[DFT (PBEsol)] CuCoSi2 (space group Pmn2_1), (100) surface, 10.2 Å film: work function Φ = 4.65 eV
[vdW-DF-cx] fcc cobalt, (001) surface, 8.8 Å film: work function Φ = 4.48 eV; vs expt.: Co (fcc, Fm-3m): work function 5 eV
[DFT (PBE)] PdCoGeSi (space group P2_1), (100) surface, 4.7 Å film: work function Φ = 4.58 eV
[rSCAN] CeIr2P2 (space group P4/nmm), (100) surface, 8.2 Å film: work function Φ = 4.13 eV
[DFT (PBE)] marcasite-type iron diselenide (space group Pnnm), (010) surface, 11.6 Å film (remark: doubtful): work function Φ = 4.92 eV
[DFT (r2SCAN)] La3PTe2 (space group I4/mmm), (110) surface, 12.7 Å film: work function Φ = 2.74 eV
[DFT (r2SCAN)] VHfO4 (space group Cmmm), (010) surface, 13.2 Å film: work function Φ = 5.34 eV
[DFT (PBE)] SnMg2SiN4 (space group I-4), (100) surface, 11.8 Å film: work function Φ = 5.33 eV
[BLYP] L11 NiCu (space group R-3m), (11-20) surface, 3.7 Å film: work function Φ = 3.99 eV
[PBEsol+D3(BJ)] SnCuInAg (space group Pmn2_1), (100) surface, 6.2 Å film: work function Φ = 4.21 eV
[DFT (PBEsol)] SnMg3, (0001) slab, about 10 Å thick, with Cd for the outermost Mg: work function Φ = 4.00 eV
[DFT (PBEsol)] L10 iron platinum (space group P4/mmm), (110) surface, 9.5 Å film: work function Φ = 5.04 eV
[DFT (LDA)] WTaS3Se, Br incorporated on the Se sublattice (Br_Se) in a sheet, 16.7% Br (remark: doubtful): work function Φ = 5.65 eV
[DFT (PBEsol)] Mo2WN3 (space group P-6m2), (11-20) surface, 4.3 Å film: work function Φ = 4.28 eV
[DFT (PBE)] WC-type molybdenum phosphide, (11-20) surface, 9.6 Å film: work function Φ = 4.56 eV
[DFT (PBEsol)] cesium, (110) slab, about 8 Å thick, with Cd for the outermost Cs: work function Φ = 2.97 eV
[WC] β-tin silicon (space group I4_1/amd), (110) surface, 6.7 Å film: work function Φ = 4.89 eV; vs expt.: Si (Fd-3m): work function 4.7 eV (single crystal, (110) face, clean reconstructed surface)
[DFT (PBEsol)] Ru3Cu (space group Pm-3m), (111) surface, 8.6 Å film: work function Φ = 5.17 eV
[r2SCAN+D3(BJ)] NbW2S6, Cl substituting for S (next to 1 Nb and 2 W) in a sheet, 1 in 30 (remark: doubtful): work function Φ = 5.89 eV
[DFT (PBEsol)] dicalcium nitride (space group R-3m), (11-20) surface, 8.9 Å film: work function Φ = 2.36 eV; vs expt.: Ca2N (R-3m): work function 3.5 eV (photoemission)
[revPBE] Al3Ir (space group Pm-3m), (111) surface, 8.9 Å film: work function Φ = 4.47 eV
[r2SCAN+rVV10] gold diantimonide (space group Pa-3), (001) surface, 13.3 Å film: work function Φ = 4.55 eV
[PBE+D3] B2 AuMg (space group Pm-3m), (110) surface, 11.5 Å film: work function Φ = 4.16 eV
[DFT (PBEsol)] Bi2InSbTe6, neutral Te vacancy (next to 4 Bi, 1 In and 1 Sb) in a sheet, 20-atom cell (remark: doubtful): work function Φ = 4.57 eV